We ran PET-OMAD-S (machine-learned potential) on Zr3Mo3C4 (space group C2) (remark: without LO-TO splitting) and found that its highest-frequency Γ mode without LO–TO splitting is 713 cm⁻¹. We ran r2SCAN+rVV10 on BiAsSeTe2 (space group R-3m) (remark: without LO-TO splitting) and found that its highest-frequency Γ mode without LO–TO splitting is 201 cm⁻¹. When RbCsCd2As2 (space group P-3m1) is calculated with DFT (PBEsol) (remark: without LO-TO splitting), the highest-frequency Γ mode without LO–TO splitting is 189 cm⁻¹. We ran r2SCAN meta-GGA on Al4Ru5Nb (space group No. 123) (remark: without LO-TO splitting) and found that its highest-frequency Γ mode without LO–TO splitting is 358 cm⁻¹. We ran HISS on ZnAg2SiS4 (space group No. 7) (under uniaxial strain of -3% in the [001] direction) (remark: without LO-TO splitting) and found that its highest-frequency Γ mode without LO–TO splitting is 553 cm⁻¹. When pyrite-type SnO2 is calculated with HSE06 hybrid DFT (remark: without LO-TO splitting), the highest-frequency Γ mode without LO–TO splitting is 670 cm⁻¹. As measured, SnO2 (rutile, P42/mnm) has a highest zone-centre phonon of 782 cm⁻¹ (single crystal, B2g, Raman active). When HgCd3Se4 (space group No. 121) is calculated with r2SCAN meta-GGA (remark: without LO-TO splitting), the highest-frequency Γ mode without LO–TO splitting is 188 cm⁻¹. We ran AM05 on Zn3Au (space group No. 221) (at the lattice parameters of AuNi3) (remark: without LO-TO splitting) and found that its highest-frequency Γ mode without LO–TO splitting is 282 cm⁻¹. When hexagonal CrSi2 ((0001) plane strained biaxially by -3%, remaining dimensions unchanged) is calculated with DFT (PBEsol) (remark: without LO-TO splitting), the highest-frequency Γ mode without LO–TO splitting is 524 cm⁻¹. Experimentally, unstrained CrSi2 (P6422) has a highest zone-centre phonon of 456 cm⁻¹ (single crystal, 295 K, circularly polarised Raman). When GaPt2V (space group No. 225) is calculated with DFT (PBEsol) (remark: without LO-TO splitting), the highest-frequency Γ mode without LO–TO splitting is 201 cm⁻¹. We ran HSE06 hybrid DFT on RuMn4Ta (space group No. 216) ((111) plane strained biaxially by +2%, remaining dimensions unchanged) (remark: doubtful: the cell isn't fully relaxed; without LO-TO splitting) and found that its highest-frequency Γ mode without LO–TO splitting is 391 cm⁻¹. We ran HSE06 hybrid DFT on ScSi2 (space group Cmcm) (remark: without LO-TO splitting) and found that its highest-frequency Γ mode without LO–TO splitting is 451 cm⁻¹. We ran r2SCAN+D3(BJ)-ATM on Ca2LaBiO6 (space group C2/m) (remark: without LO-TO splitting) and found that its highest-frequency Γ mode without LO–TO splitting is 645 cm⁻¹. When MgO2 (space group No. 71) is calculated with DFT (PBEsol) (remark: without LO-TO splitting), the highest-frequency Γ mode without LO–TO splitting is 945 cm⁻¹. We ran B3LYP+SOC on AlGaBeSe4 (space group No. 82) (biaxial ε∥ = +1.6%, (001) plane) (remark: without LO-TO splitting) and found that its highest-frequency Γ mode without LO–TO splitting is 460 cm⁻¹. We ran DFT (PBEsol) on Al4HgAs4Se (space group No. 160) (at the lattice parameters of HgGa4As4Se) (remark: without LO-TO splitting) and found that its highest-frequency Γ mode without LO–TO splitting is 385 cm⁻¹. We ran HSE06 hybrid DFT on MgNa2SiTe4 (space group No. 121) (at the lattice parameters of Na2MgSiSe4) (remark: without LO-TO splitting) and found that its highest-frequency Γ mode without LO–TO splitting is 384 cm⁻¹. We ran r2SCAN meta-GGA on Ba2SrSO6 (space group Fm-3m) (at 3 GPa) (remark: without LO-TO splitting) and found that its highest-frequency Γ mode without LO–TO splitting is 766 cm⁻¹. When Al6Cu2RhPt3 (space group No. 107) (biaxial ε∥ = -2%, (001) plane) is calculated with PET-OMat-S (machine-learned potential) (remark: without LO-TO splitting), the highest-frequency Γ mode without LO–TO splitting is 323 cm⁻¹. When AlSc5N6 (space group No. 47) is calculated with SevenNet-0 (machine-learned potential) (remark: without LO-TO splitting), the highest-frequency Γ mode without LO–TO splitting is 691 cm⁻¹. When GaPtCa2O6 (space group No. 148) is calculated with HSE06 hybrid DFT (remark: without LO-TO splitting), the highest-frequency Γ mode without LO–TO splitting is 764 cm⁻¹. We ran LDA+U on Sn2TiO6 (space group No. 162) (remark: without LO-TO splitting) and found that its highest-frequency Γ mode without LO–TO splitting is 709 cm⁻¹. We ran DFT (PBEsol) on W2Y2O9 (space group No. 2) (remark: without LO-TO splitting) and found that its highest-frequency Γ mode without LO–TO splitting is 918 cm⁻¹. We ran r2SCAN meta-GGA on scheelite-type WBaO4 (biaxial ε∥ = -1%, (001) plane) (remark: without LO-TO splitting) and found that its highest-frequency Γ mode without LO–TO splitting is 941 cm⁻¹. Experiment gives unstrained WBaO4 (scheelite, I41/a) a highest zone-centre phonon of 926 cm⁻¹ (single crystal, 300 K, Raman scattering).